DFT results

PBE+D3(BJ) predicts that rock salt MgO ((001) in-plane biaxial strain of -0.5%) has a V/N of 9.2 Å3/atom. In experiments on unstrained MgO (Fm-3m), the volume is 9.34 Å³/atom (300 K, diffraction).

PET-OMAD-S (machine-learned potential) gives rutile GeO2 a V/N of 9.4 Å3/atom. In the lab, it shows a volume of 9.23 Å³/atom (diffraction).

r2SCAN gives zinc-blende BP [F-43m] (+2.4% uniaxial strain along [001]) a V/N of 11.8 Å3/atom. In experiments on unstrained BP (F-43m), the volume is 11.77 Å³/atom (diffraction).

r2SCAN gives rock salt LaS ((001) in-plane biaxial strain of -2.4%) a V/N of 24.5 Å3/atom. In experiments on unstrained LaS (Fm-3m), the volume is 25.08 Å³/atom (diffraction).